Computed values

With optB88-vdW, we obtain for selenium substituting for bromine in Sn3Br2I4 (space group P-3m1) (dopant: Se, 12.5%) (remark: doubtful: the moment doesn't fit the electron count, so bands are partly filled on this k-mesh) a net spin magnetisation per cell of 0.555 μ_B and a largest single-site spin moment (m_max) of 0.102 μ_B. With rMS-RPBEl, we obtain for PdNi4AlP (space group P4/mmm) an average DOS within approximately ±0.4 eV of the Fermi level of 0.288 states/eV per atom. Calculations on TaMoWReSe8 (space group Pmm2) with MS-B86bl yield an average DOS within approximately ±0.4 eV of the Fermi level of 0.406 states/eV per atom. Calculations on the (010) surface of ordered Ga0.4Al0.6N (space group C2/m) (t_film = 8.2 Å) with r2SCAN+D3(BJ)-ATM yield a calculated band gap of 2.67 eV. In experiments on Ga0.4Al0.6N (alloy, wurtzite, P63mc), the band gap is 4.72 eV (film, 295 K, optical transmission). Calculations on a neutral O vacancy (next to 2 Ti) in Ba3Ti2MnO9 (space group P-3m1) (45-atom cell) with r2SCAN+rVV10 yield a calculated largest gap near EF of 0.933 eV and a calculated energy of the lowest unoccupied state relative to the highest occupied state of 0.000 eV. With r²SCAN, we obtain for a substitutional cobalt impurity in body-centered cubic V (dopant: Co, 3.12%) an average DOS within approximately ±0.4 eV of the Fermi level of 1.476 states/eV per atom. With PBEsol, we obtain for boron substituting for carbon in antiperovskite Co3SnC (substituted fraction x = 1/7) a substitution energy of -0.62 eV. With mBEEF, we obtain for lead substituting for phosphorus (site 1 of 2) in CaP (space group P-62m) (substituted fraction x = 1/18) (remark: doubtful) a net spin magnetisation per cell of 0.500 μ_B and a largest single-site spin moment (m_max) of 0.099 μ_B. Calculations on a neutral copper vacancy (site 3 of 5) in Ti6RuCu5 (space group P4mm) (supercell of 48 atoms) with r²SCAN yield a mean radial shift ⟨Δr⟩ of the defect's first neighbours (negative if inward) of -0.041 Å and a greatest distance moved by any host atom of 0.090 Å. With r²SCAN, we obtain for a neutral hafnium vacancy (site 2 of 2) in Hf3Rh2NiInAl2 (space group Cm) (supercell of 27 atoms) a mean radial shift ⟨Δr⟩ of the defect's first neighbours (negative if inward) of -0.051 Å and a greatest distance moved by any host atom of 0.422 Å. With PBEsol, we obtain for the (100) surface of ordered Mg0.2Cd0.8S0.6Te0.4 (space group I-4m2) (t_film = 8.6 Å) an ionization potential of 5.48 eV. With r2SCAN+rVV10, we obtain for the (110) surface of Ru3Ir2NiAl2 (space group P4/mmm) (t_film = 9.6 Å) a surface energy σ of 3.05 J m⁻².